DFT-PBE predicts that wurtzite BP (space group P63mc) (-2% biaxial strain in the (0001) plane) (remark: without LO-TO splitting) has a highest-frequency Γ mode without LO–TO splitting of 835 cm^-1. Experiment gives unstrained BP (zinc blende, F-43m) a highest zone-centre phonon of 794 cm⁻¹ (300 K, Raman scattering).
DFT-PBE predicts that Cu₂Se (space group Pn3̄m) (at p = 1.5 GPa) has a calculated minimum direct band gap of 1.589 eV. Experimentally, Cu2Se (α, Fm-3m) at ambient pressure has a band gap of 1.25 eV.